DFT results

Compound  Space group  Case  Functional  Remark  Result  observed
antifluorite sodium sulfide  -  biaxially strained by -1.6% in the (001) plane  DFT (LDA)  -  min. optical phonon freq. at Γ (imag. as negative) 196.7 cm^-1  -
NbAs (niobium arsenide)  #109  +2.4% (001) biaxial strain, out-of-plane dimension fixed  DFT (PBE)  -  min. optical phonon freq. at Γ (imag. as negative) 136.6 cm^-1  -
GeSi2O6  #21  +1.5% uniaxial strain parallel to [001]  PET-OMAD-S+D3(BJ) (machine-learned potential)  -  energy difference ΔE with respect to the unstrained lattice 0.753 meV per atom; uniaxial stress (+ tensile, − compressive) 1.123 GPa  -
Ga2InP3  #119  -3.6% uniaxial strain parallel to [100]  DFT (r2SCAN)  -  low-frequency dielectric constant 11.8  -
LaFeNi4  P-6m2  +1.5% biaxial strain in the (0001) plane  MACE-MPA-0 (machine-learned potential)  -  energy difference ΔE with respect to the unstrained lattice 3.727 meV per atom; direction-averaged in-plane stress σip (positive for tension) 2.608 GPa  -
ordered MoS0.5Se1.5  #156  -  GW (G₀W₀@PBE)  -  theoretical band gap Eg 0.95 eV  -
YBr  P-3m1  -  rVV10  -  min. optical phonon freq. at Γ (imag. as negative) 32.38 cm^-1  -
Al2B2N3P  #156  -  DFT (LDA)  -  electronic DOS in a window of about ±0.2 eV centered on the Fermi energy 0.220 states/eV per atom  -
Pt3Hf2S2Se8  #164  -  DFT (LDA)  -  theoretical band gap Eg 0.00 eV  -
w-boron nitride  #186  -  PET-OMAD-S (machine-learned potential)  without LO-TO splitting  highest Γ-point phonon frequency 1131 cm^-1  BN (hexagonal, AA' stacking, P63/mmc): highest zone-centre phonon = 1366 cm⁻¹ (Raman spectroscopy)
ZnSiO3 (zinc metasilicate)  #44  uniaxial strain ∥ [010]: -3%, transverse dimensions constant  DFT (PBE)  -  harmonic mean of the directional hole effective masses 0.986 mₑ; energy difference ΔE with respect to the unstrained lattice 8.545 meV per atom; uniaxial stress (+ tensile, − compressive) -9.919 GPa  -
tetragonal stannous fluoride  -  biaxially strained by -1% in the (001) plane  DFT (PBEsol)  -  min. optical phonon freq. at Γ (imag. as negative) 33.17 cm^-1; average ε∞ 3.719; n∞ (orientational average) 1.929; birefringence Δn (ne − no) 0.003  -
rhombohedral potassium niobate  #160  -  DFT (PBE)  without LO-TO splitting  highest Γ-point phonon frequency 586 cm^-1  highest zone-centre phonon = 600 cm⁻¹ (A1(TO) frequency)
NbCrN2  #123  -  WC  -  net magnetization 0.56 Bohr magnetons per atom  -
Sn2Ti2S7Se  #156  -1.6% uniaxial strain parallel to [1-100]  PBE+D3(BJ)  -  energy difference ΔE with respect to the unstrained lattice 2.276 meV per atom; uniaxial stress (+ tensile, − compressive) -2.070 GPa  -
4H-silicon carbide  -  at 4 gigapascals  DFT (PBE)  -  cell volume per atom 10.3 Å^3/atom  SiC (R3m) at ambient pressure: volume = 10.33 Å³/atom (diffraction)